Simulation summary

- Nb5P6Ta (Amm2), -3% biaxial strain parallel to (100): SCAN calculated band gap 0.00 eV
- CsOsF6 (R-3m), +1% uniaxial strain along [1-100]: rVV10 net moment 0.38 μB/atom
- AsCuOPt (P4/nmm): PET-OMAD-S (machine-learned potential) bulk modulus 88 GPa
- Br2CaCl4KSb (C2): HSE06 mean electron mass 1.11 m_e
- Nb8Ru (I4/mmm), +1% uniaxial strain along [100], other dimensions held: r2SCAN density of states within about 0.2 eV of the Fermi level 0.987 states/eV per atom, energy relative to the unstrained cell 1.226 meV/atom, uniaxial stress, positive in tension 2.714 GPa
- Fe6Mn (C2/m), [010] axis strained uniaxially by +1%: MEAM (force field) (remark: not the ground state) energy relative to the unstrained cell 0.444 meV/atom, uniaxial stress, positive in tension 1.205 GPa
- Mg3Pb5S8 (R3m), lattice fixed to that of Mg3Cd5S8: r2SCAN calculated smallest direct gap 0.686 eV
- F6SbTl (R-3m), initial structure: R-3m: HSE06 elastic constant C33 20.30 GPa, elastic constant C44 4.21 GPa, Poisson's ratio (Hill average) 0.338, longitudinal speed of sound in a polycrystal 2.084 km/s, transverse speed of sound in a polycrystal 1.030 km/s, elastic Debye temperature 131.2 K
- Ca2O9SrTl4 (R32): HSE06 calculated smallest direct gap 1.198 eV
- Nb5Se4 (I4/m), +3% (110) biaxial strain, out-of-plane dimension fixed: r2SCAN mean distance to the nearest neighbour 2.683 Å, shortest distance from Se to its first shell of neighbours 2.648 Å, longest distance from Se to its first shell of neighbours 2.899 Å
- B2Cr2Pt (Immm): r2SCAN (remark: not the ground state; doubtful) volume 10.1 Å³/atom
- BGa3N3P (Cm): r2SCAN density 5.127 g/cm³, mean distance to the nearest neighbour 1.829 Å, lattice constant a 11.88 Å, lattice constant b 3.205 Å, lattice constant c 5.607 Å, β of the conventional cell 117.3 °
- Cl5Cs2Ni (P4/mmm): PBEsol volume 30.9 Å³/atom
- Nb10Ta (C2/m), at 5 GPa: mTASK calculated band gap 0.00 eV
- AlN4ScY2 (Pmm2): r2SCAN mean electron mass 0.30 m_e
- AlTi5 (Cmmm), -1.6% biaxial strain parallel to (001): EAM (force field) energy relative to the unstrained cell 4.073 meV/atom, mean in-plane stress, positive in tension -2.445 GPa
- B2FeW2 (P4/mbm), [001] axis strained uniaxially by +1.5%: TPSS density of states within about 0.2 eV of the Fermi level 0.456 states/eV per atom, spin polarisation near the Fermi level -35.76 %, largest spin moment on one atom 1.606 μB, energy relative to the unstrained cell 2.557 meV/atom, uniaxial stress, positive in tension 5.120 GPa
- KTe6U2 (Immm): SevenNet-l3i5 (machine-learned potential) volume 34.4 Å³/atom
- FeGa2 (P4/mmm): optB88-vdW (remark: not the ground state; doubtful) calculated band gap 0.00 eV
- CuGaO6Si2 (R3), +1% biaxial strain parallel to (0001): LDA energy relative to the unstrained cell 2.716 meV/atom, mean in-plane stress, positive in tension 5.318 GPa
- Re2U (Cmcm), +1% biaxial strain parallel to (001): r2SCAN lattice constant a 5.900 Å, lattice constant b 8.988 Å, lattice constant c 8.155 Å, density 18.75 g/cm³, mean distance to the nearest neighbour 2.611 Å, shortest distance from U to its first shell of neighbours 2.674 Å; vs experiment: Re2U (Cmcm): a = 5.6, b = 9.18, c = 8.46 Å (diffraction, on the paper's own axes)
- SSe3V2 (Pmn21): r²SCAN+rVV10 net moment 0.36 μB/atom
- FeNTi2 (R-3m): HSE06 (remark: without LO-TO splitting) top optical phonon 567 cm-1
- chi-Co3W: HSE06 density of states within about 0.2 eV of the Fermi level 0.236 states/eV per atom, spin polarisation near the Fermi level -15.56 %, largest spin moment on one atom 1.172 μB